Simulation summary

* Ba₄BeSi₂N₆ [Fddd], spin polarization neglected: r²SCAN+rVV10 volume 17 Å³/atom
* ZrCd₇ [Fm3̄m]: DFT (r2SCAN) volume 22 Å³/atom
* CaAgSb [Pnma]: r²SCAN+rVV10 volume 25 Å³/atom; vs expt.: volume 24.75 Å³/atom (diffraction)
* K₂TeBr₄ [I4/mmm]: r²SCAN+rVV10 volume 34 Å³/atom
* CaAu3Ga2 [Pnma], no spin: DFT (r2SCAN) volume 20 Å³/atom
* Th2S3-type titanium(III) oxide: r²SCAN+U volume 9 Å³/atom; vs expt.: Ti2O3 (R-3c): volume 10.53 Å³/atom (diffraction)
* Ba₃Lu₂O₆ [I4/mmm]: DFT (r2SCAN) volume 18 Å³/atom
* BTGS [P321]: DFT (r2SCAN) volume 14 Å³/atom; vs expt.: volume 14.17 Å³/atom (298 K, diffraction)
* L12-ordered NiPt₃: DFT (r2SCAN) volume 14 Å³/atom
* LiBeH3 [C2]: DFT (r2SCAN) volume 9 Å³/atom; vs expt.: LiBeH3 (Pnma): volume 6.30 Å³/atom (diffraction)
* ZrS3 [P21/m]: rev-vdW-DF2 volume 21 Å³/atom
* Ti₅Te₄ [I4/m], spin polarization neglected: r²SCAN+rVV10 volume 21 Å³/atom; vs expt.: Ti5Te4 (I4/m): volume 21.65 Å³/atom (diffraction)